First-principles data

Compound & Symmetry & Theory & Remark & Result & lab value \\
\hline
Ca3GeN3 & R-3 & r²SCAN & - & r2SCAN phonon thermal conductivity in the a direction at 300 K from Boltzmann transport theory 7.13 W/m-K; b-axis lattice thermal conductivity at 300 K from the Boltzmann transport equation with r2SCAN 7.13 W/m-K; κ_ph ∥ c (300 K, BTE, r2SCAN) 6.43 W/m-K; Λ_50 at 300 K (phonon BTE, r2SCAN) 49.8 nm; average lattice thermal conductivity κ_L at 300 K without isotope scattering (Boltzmann transport equation, r2SCAN) 6.98 W/m-K; four-phonon (4ph) share of scattering among the phonons responsible for heat transport at 300 K from the Peierls–Boltzmann equation in r2SCAN 4.1 % & - \\
La2CrO6 & C2/c, #15 & r²SCAN & - & r2SCAN phonon thermal conductivity in the a direction at 300 K from Boltzmann transport theory 1.50 W/m-K; b-axis lattice thermal conductivity at 300 K from the Boltzmann transport equation with r2SCAN 2.33 W/m-K; κ_ph ∥ c (300 K, BTE, r2SCAN) 2.64 W/m-K; Λ_50 at 300 K (phonon BTE, r2SCAN) 11.9 nm; average lattice thermal conductivity κ_L at 300 K without isotope scattering (Boltzmann transport equation, r2SCAN) 2.12 W/m-K; four-phonon (4ph) share of scattering among the phonons responsible for heat transport at 300 K from the Peierls–Boltzmann equation in r2SCAN 20.3 % & - \\
scheelite-type YVO4 & I41/a, #88 & r²SCAN & - & r2SCAN phonon thermal conductivity in the a direction at 300 K from Boltzmann transport theory 8.00 W/m-K; b-axis lattice thermal conductivity at 300 K from the Boltzmann transport equation with r2SCAN 8.00 W/m-K; κ_ph ∥ c (300 K, BTE, r2SCAN) 6.44 W/m-K; Λ_50 at 300 K (phonon BTE, r2SCAN) 24.9 nm; average lattice thermal conductivity κ_L at 300 K without isotope scattering (Boltzmann transport equation, r2SCAN) 7.49 W/m-K; four-phonon (4ph) share of scattering among the phonons responsible for heat transport at 300 K from the Peierls–Boltzmann equation in r2SCAN 3.0 % & YVO4 (I41/amd): thermal conductivity = 8.9 W/(m K) (in the basal plane, 295 K, quasi-one-dimensional flash method), thermal conductivity = 9.5 W/(m K) (single crystal, along c, undoped, approximate literature average) \\
Bi2SeS2 & R-3m, #166 & r2SCAN+rVV10 & - & r2SCAN phonon thermal conductivity in the a direction at 300 K from Boltzmann transport theory 2.94 W/m-K; b-axis lattice thermal conductivity at 300 K from the Boltzmann transport equation with r2SCAN 2.94 W/m-K; κ_ph ∥ c (300 K, BTE, r2SCAN) 0.86 W/m-K; Λ_50 at 300 K (phonon BTE, r2SCAN) 26.8 nm; average lattice thermal conductivity κ_L at 300 K without isotope scattering (Boltzmann transport equation, r2SCAN) 2.26 W/m-K; four-phonon (4ph) share of scattering among the phonons responsible for heat transport at 300 K from the Peierls–Boltzmann equation in r2SCAN 9.0 % & Bi2SeS2 (Pnma): thermal conductivity = 0.87 W/(m K) (polycrystal, 99% dense, 295 K, less the electrons' part, laser flash) \\
LaGeBO5 & P31, #144 & r²SCAN & - & r2SCAN phonon thermal conductivity in the a direction at 300 K from Boltzmann transport theory 2.66 W/m-K; b-axis lattice thermal conductivity at 300 K from the Boltzmann transport equation with r2SCAN 2.66 W/m-K; κ_ph ∥ c (300 K, BTE, r2SCAN) 4.84 W/m-K; Λ_50 at 300 K (phonon BTE, r2SCAN) 30.1 nm; average lattice thermal conductivity κ_L at 300 K without isotope scattering (Boltzmann transport equation, r2SCAN) 3.42 W/m-K; four-phonon (4ph) share of scattering among the phonons responsible for heat transport at 300 K from the Peierls–Boltzmann equation in r2SCAN 8.9 % & - \\
Al2S3 & R-3c, #167 & r²SCAN & - & r2SCAN phonon thermal conductivity in the a direction at 300 K from Boltzmann transport theory 9.37 W/m-K; b-axis lattice thermal conductivity at 300 K from the Boltzmann transport equation with r2SCAN 9.37 W/m-K; κ_ph ∥ c (300 K, BTE, r2SCAN) 12.79 W/m-K; Λ_50 at 300 K (phonon BTE, r2SCAN) 22.9 nm; average lattice thermal conductivity κ_L at 300 K without isotope scattering (Boltzmann transport equation, r2SCAN) 10.59 W/m-K; four-phonon (4ph) share of scattering among the phonons responsible for heat transport at 300 K from the Peierls–Boltzmann equation in r2SCAN 5.3 % & - \\
SrTiTeO6 & P312, #149 & r²SCAN & - & r2SCAN phonon thermal conductivity in the a direction at 300 K from Boltzmann transport theory 6.88 W/m-K; b-axis lattice thermal conductivity at 300 K from the Boltzmann transport equation with r2SCAN 6.88 W/m-K; κ_ph ∥ c (300 K, BTE, r2SCAN) 4.02 W/m-K; Λ_50 at 300 K (phonon BTE, r2SCAN) 27.4 nm; average lattice thermal conductivity κ_L at 300 K without isotope scattering (Boltzmann transport equation, r2SCAN) 5.97 W/m-K; four-phonon (4ph) share of scattering among the phonons responsible for heat transport at 300 K from the Peierls–Boltzmann equation in r2SCAN 5.5 % & - \\
Nd2GaSe & Cmcm, #63 & r2SCAN+rVV10 & without scattering by electrons; metallic, and in good metals electrons carry most of the heat; the lattice part leaves out scattering by electrons, so may be too high & r2SCAN phonon thermal conductivity in the a direction at 300 K from Boltzmann transport theory 7.33 W/m-K; b-axis lattice thermal conductivity at 300 K from the Boltzmann transport equation with r2SCAN 3.53 W/m-K; κ_ph ∥ c (300 K, BTE, r2SCAN) 7.29 W/m-K; average lattice thermal conductivity κ_L at 300 K without isotope scattering (Boltzmann transport equation, r2SCAN) 6.20 W/m-K; lattice thermal conductivity along the most conductive direction at 300 K (BTE, r2SCAN) 7.33 W/m-K & - \\
beta-NaFeO2-type LiGaSe2 & - & r²SCAN & - & r2SCAN phonon thermal conductivity in the a direction at 300 K from Boltzmann transport theory 7.46 W/m-K; b-axis lattice thermal conductivity at 300 K from the Boltzmann transport equation with r2SCAN 7.09 W/m-K; κ_ph ∥ c (300 K, BTE, r2SCAN) 8.50 W/m-K; Λ_50 at 300 K (phonon BTE, r2SCAN) 127.5 nm; average lattice thermal conductivity κ_L at 300 K without isotope scattering (Boltzmann transport equation, r2SCAN) 7.94 W/m-K; four-phonon (4ph) share of scattering among the phonons responsible for heat transport at 300 K from the Peierls–Boltzmann equation in r2SCAN 13.0 % & - \\
YMoN3 & C2/c & r²SCAN & - & r2SCAN phonon thermal conductivity in the a direction at 300 K from Boltzmann transport theory 5.25 W/m-K; b-axis lattice thermal conductivity at 300 K from the Boltzmann transport equation with r2SCAN 4.23 W/m-K; κ_ph ∥ c (300 K, BTE, r2SCAN) 8.34 W/m-K; Λ_50 at 300 K (phonon BTE, r2SCAN) 29.4 nm; average lattice thermal conductivity κ_L at 300 K without isotope scattering (Boltzmann transport equation, r2SCAN) 6.06 W/m-K; four-phonon (4ph) share of scattering among the phonons responsible for heat transport at 300 K from the Peierls–Boltzmann equation in r2SCAN 5.0 % & - \\
BaLa2ZnO5 & I4/mcm & r²SCAN & - & r2SCAN phonon thermal conductivity in the a direction at 300 K from Boltzmann transport theory 2.38 W/m-K; b-axis lattice thermal conductivity at 300 K from the Boltzmann transport equation with r2SCAN 2.38 W/m-K; κ_ph ∥ c (300 K, BTE, r2SCAN) 2.79 W/m-K; Λ_50 at 300 K (phonon BTE, r2SCAN) 15.5 nm; average lattice thermal conductivity κ_L at 300 K without isotope scattering (Boltzmann transport equation, r2SCAN) 2.52 W/m-K; four-phonon (4ph) share of scattering among the phonons responsible for heat transport at 300 K from the Peierls–Boltzmann equation in r2SCAN 10.7 % & - \\
Ga2GeSe & I-42d, #122 & r2SCAN+rVV10 & - & r2SCAN phonon thermal conductivity in the a direction at 300 K from Boltzmann transport theory 10.82 W/m-K; b-axis lattice thermal conductivity at 300 K from the Boltzmann transport equation with r2SCAN 10.82 W/m-K; κ_ph ∥ c (300 K, BTE, r2SCAN) 10.31 W/m-K; Λ_50 at 300 K (phonon BTE, r2SCAN) 91.8 nm; average lattice thermal conductivity κ_L at 300 K without isotope scattering (Boltzmann transport equation, r2SCAN) 10.93 W/m-K; four-phonon (4ph) share of scattering among the phonons responsible for heat transport at 300 K from the Peierls–Boltzmann equation in r2SCAN 11.0 % & - \\
SiTe2 & C2/c, #15 & r2SCAN+rVV10 & - & r2SCAN phonon thermal conductivity in the a direction at 300 K from Boltzmann transport theory 1.29 W/m-K; b-axis lattice thermal conductivity at 300 K from the Boltzmann transport equation with r2SCAN 0.95 W/m-K; κ_ph ∥ c (300 K, BTE, r2SCAN) 0.93 W/m-K; Λ_50 at 300 K (phonon BTE, r2SCAN) 23.8 nm; average lattice thermal conductivity κ_L at 300 K without isotope scattering (Boltzmann transport equation, r2SCAN) 1.08 W/m-K; four-phonon (4ph) share of scattering among the phonons responsible for heat transport at 300 K from the Peierls–Boltzmann equation in r2SCAN 13.0 % & - \\
Mg2SnSiP4 & I-4, #82 & r²SCAN & - & r2SCAN phonon thermal conductivity in the a direction at 300 K from Boltzmann transport theory 17.04 W/m-K; b-axis lattice thermal conductivity at 300 K from the Boltzmann transport equation with r2SCAN 17.04 W/m-K; κ_ph ∥ c (300 K, BTE, r2SCAN) 16.68 W/m-K; Λ_50 at 300 K (phonon BTE, r2SCAN) 225.7 nm; average lattice thermal conductivity κ_L at 300 K without isotope scattering (Boltzmann transport equation, r2SCAN) 17.75 W/m-K; four-phonon (4ph) share of scattering among the phonons responsible for heat transport at 300 K from the Peierls–Boltzmann equation in r2SCAN 5.8 % & - \\
Ga2SiS & I-42d & r²SCAN & - & r2SCAN phonon thermal conductivity in the a direction at 300 K from Boltzmann transport theory 12.86 W/m-K; b-axis lattice thermal conductivity at 300 K from the Boltzmann transport equation with r2SCAN 12.86 W/m-K; κ_ph ∥ c (300 K, BTE, r2SCAN) 13.38 W/m-K; Λ_50 at 300 K (phonon BTE, r2SCAN) 178.5 nm; average lattice thermal conductivity κ_L at 300 K without isotope scattering (Boltzmann transport equation, r2SCAN) 13.23 W/m-K; four-phonon (4ph) share of scattering among the phonons responsible for heat transport at 300 K from the Peierls–Boltzmann equation in r2SCAN 9.1 % & - \\
olivine-type Ca2SiSe4 & - & r²SCAN & - & r2SCAN phonon thermal conductivity in the a direction at 300 K from Boltzmann transport theory 1.65 W/m-K; b-axis lattice thermal conductivity at 300 K from the Boltzmann transport equation with r2SCAN 2.31 W/m-K; κ_ph ∥ c (300 K, BTE, r2SCAN) 3.10 W/m-K; Λ_50 at 300 K (phonon BTE, r2SCAN) 40.0 nm; average lattice thermal conductivity κ_L at 300 K without isotope scattering (Boltzmann transport equation, r2SCAN) 2.41 W/m-K; four-phonon (4ph) share of scattering among the phonons responsible for heat transport at 300 K from the Peierls–Boltzmann equation in r2SCAN 8.2 % & - \\
X2 phase Y2SiO5 & - & r²SCAN & - & r2SCAN phonon thermal conductivity in the a direction at 300 K from Boltzmann transport theory 3.70 W/m-K; b-axis lattice thermal conductivity at 300 K from the Boltzmann transport equation with r2SCAN 3.96 W/m-K; κ_ph ∥ c (300 K, BTE, r2SCAN) 3.66 W/m-K; Λ_50 at 300 K (phonon BTE, r2SCAN) 27.4 nm; average lattice thermal conductivity κ_L at 300 K without isotope scattering (Boltzmann transport equation, r2SCAN) 3.76 W/m-K; four-phonon (4ph) share of scattering among the phonons responsible for heat transport at 300 K from the Peierls–Boltzmann equation in r2SCAN 7.1 % & thermal conductivity = 4.4 W/(m K) (monoclinic C, single crystal) \\
CsNa2AsO4 & I-42m, #121 & r²SCAN & - & r2SCAN phonon thermal conductivity in the a direction at 300 K from Boltzmann transport theory 1.64 W/m-K; b-axis lattice thermal conductivity at 300 K from the Boltzmann transport equation with r2SCAN 1.64 W/m-K; κ_ph ∥ c (300 K, BTE, r2SCAN) 1.32 W/m-K; Λ_50 at 300 K (phonon BTE, r2SCAN) 8.2 nm; average lattice thermal conductivity κ_L at 300 K without isotope scattering (Boltzmann transport equation, r2SCAN) 1.53 W/m-K; four-phonon (4ph) share of scattering among the phonons responsible for heat transport at 300 K from the Peierls–Boltzmann equation in r2SCAN 14.5 % & - \\
zinc blende CaTe & - & r2SCAN+rVV10 & - & r2SCAN phonon thermal conductivity in the a direction at 300 K from Boltzmann transport theory 2.71 W/m-K; b-axis lattice thermal conductivity at 300 K from the Boltzmann transport equation with r2SCAN 2.71 W/m-K; κ_ph ∥ c (300 K, BTE, r2SCAN) 2.71 W/m-K; Λ_50 at 300 K (phonon BTE, r2SCAN) 16.7 nm; average lattice thermal conductivity κ_L at 300 K without isotope scattering (Boltzmann transport equation, r2SCAN) 2.74 W/m-K; four-phonon (4ph) share of scattering among the phonons responsible for heat transport at 300 K from the Peierls–Boltzmann equation in r2SCAN 20.2 % & - \\
InGa2Te3 & C2/m & r2SCAN+rVV10 & - & r2SCAN phonon thermal conductivity in the a direction at 300 K from Boltzmann transport theory 1.60 W/m-K; b-axis lattice thermal conductivity at 300 K from the Boltzmann transport equation with r2SCAN 7.65 W/m-K; κ_ph ∥ c (300 K, BTE, r2SCAN) 1.98 W/m-K; Λ_50 at 300 K (phonon BTE, r2SCAN) 48.7 nm; average lattice thermal conductivity κ_L at 300 K without isotope scattering (Boltzmann transport equation, r2SCAN) 4.02 W/m-K; four-phonon (4ph) share of scattering among the phonons responsible for heat transport at 300 K from the Peierls–Boltzmann equation in r2SCAN 9.3 % & - \\
B3 MgTe & - & r²SCAN & - & r2SCAN phonon thermal conductivity in the a direction at 300 K from Boltzmann transport theory 18.18 W/m-K; b-axis lattice thermal conductivity at 300 K from the Boltzmann transport equation with r2SCAN 18.18 W/m-K; κ_ph ∥ c (300 K, BTE, r2SCAN) 18.18 W/m-K; Λ_50 at 300 K (phonon BTE, r2SCAN) 123.3 nm; average lattice thermal conductivity κ_L at 300 K without isotope scattering (Boltzmann transport equation, r2SCAN) 19.29 W/m-K; four-phonon (4ph) share of scattering among the phonons responsible for heat transport at 300 K from the Peierls–Boltzmann equation in r2SCAN 18.7 % & - \\
Mg2Te3O8 & C2/c, #15 & r²SCAN & - & r2SCAN phonon thermal conductivity in the a direction at 300 K from Boltzmann transport theory 3.39 W/m-K; b-axis lattice thermal conductivity at 300 K from the Boltzmann transport equation with r2SCAN 2.79 W/m-K; κ_ph ∥ c (300 K, BTE, r2SCAN) 3.67 W/m-K; Λ_50 at 300 K (phonon BTE, r2SCAN) 29.6 nm; average lattice thermal conductivity κ_L at 300 K without isotope scattering (Boltzmann transport equation, r2SCAN) 3.25 W/m-K; four-phonon (4ph) share of scattering among the phonons responsible for heat transport at 300 K from the Peierls–Boltzmann equation in r2SCAN 6.7 % & - \\
stannite-type Cu2ZnSiTe4 & - & r²SCAN & - & r2SCAN phonon thermal conductivity in the a direction at 300 K from Boltzmann transport theory 9.29 W/m-K; b-axis lattice thermal conductivity at 300 K from the Boltzmann transport equation with r2SCAN 9.29 W/m-K; κ_ph ∥ c (300 K, BTE, r2SCAN) 7.32 W/m-K; Λ_50 at 300 K (phonon BTE, r2SCAN) 145.7 nm; average lattice thermal conductivity κ_L at 300 K without isotope scattering (Boltzmann transport equation, r2SCAN) 8.86 W/m-K; four-phonon (4ph) share of scattering among the phonons responsible for heat transport at 300 K from the Peierls–Boltzmann equation in r2SCAN 15.2 % & - \\
K4ThO4 & C2/m, #12 & r²SCAN & - & r2SCAN phonon thermal conductivity in the a direction at 300 K from Boltzmann transport theory 2.47 W/m-K; b-axis lattice thermal conductivity at 300 K from the Boltzmann transport equation with r2SCAN 6.02 W/m-K; κ_ph ∥ c (300 K, BTE, r2SCAN) 2.33 W/m-K; Λ_50 at 300 K (phonon BTE, r2SCAN) 30.6 nm; average lattice thermal conductivity κ_L at 300 K without isotope scattering (Boltzmann transport equation, r2SCAN) 3.75 W/m-K; four-phonon (4ph) share of scattering among the phonons responsible for heat transport at 300 K from the Peierls–Boltzmann equation in r2SCAN 7.4 % & - \\